First-principles data

Within PET-OMat-S (machine-learned potential), MnCrO3 (R3) is found to have a mean atomic volume of 10.5 Å^3/atom.

AlGaInN₃ (Cm, No. 8) was studied in PET-OMAD-S (machine-learned potential), where its heat of formation equals -0.67 eV atom⁻¹.

In the lab, unstrained Bi2Se3 (Pnma) shows a volume of 28.11 Å³/atom (diffraction). Within GFN1-xTB (tight binding), Bi₂Se₃ (Pnma, No. 62) (-0.8% biaxial strain parallel to (010)) is found to have a mean atomic volume of 25.0 Å^3/atom.

Within TPSS, Sc₃BN₄ (R-3m, No. 166) is found to have a mean atomic volume of 10.0 Å^3/atom.